Calculated properties

formula  symmetry  system  measured  functional  result
Al6Sn  C2/m, #12  -  -  DFT-PBEsol  mean distance from the Sn site to its 12 nearest neighbours 3.038 Å
Zn2Hg2CdS5  Imm2, #44  +1.5% biaxial strain in the (010) plane  -  DFT-PBE  computed band gap 0.55 eV
ordered AlP0.5As0.5  R3m, #160  +4.5% biaxial strain in the (0001) plane, other dimensions held  -  DFT-r2SCAN  computed smallest direct gap 1.982 eV
cubic LaAlO3  Pm-3m  -1.5% uniaxial strain along [110]  unstrained LaAlO3 (R-3c): band gap = 5.6 eV (single crystal, optical measurement)  PBE0@PBE  computed band gap 5.72 eV
TaSi4C3Ge2  P3m1  -  -  DFT (LDA)  computed band gap 0.00 eV
TiSnPb2O6  P4/mmm, #123  -  -  DFT-r2SCAN  computed band gap 2.68 eV
27R-SiC  -  +2% uniaxial strain along [1-100]  -  DFT-PBEsol  mean transverse strain -0.287 %
w-AlN  -  -  band gap = 6.2 eV (wurtzite, 300 K, direct)  GW (G0W0 from PBE)  computed smallest direct gap 5.642 eV
AlPN2  R3m  on the lattice of AlBN2  -  DFT-PBEsol  computed band gap 0.00 eV
CdB2ZrO6  R-3, #148  -  -  DFT-PBE  volume 11.3 Å³ per atom
ordered Sc0.625Al0.375N  Pm, #6  -0.8% biaxial strain in the (001) plane  -  DFT-PBE  computed band gap 0.46 eV
InCuCoSb  Pmn2_1, #31  +1.2% biaxial strain in the (001) plane  -  PET-OMat-S (machine-learned potential)  energy relative to the unstrained cell 1.578 meV/atom; mean in-plane stress, positive in tension 1.138 GPa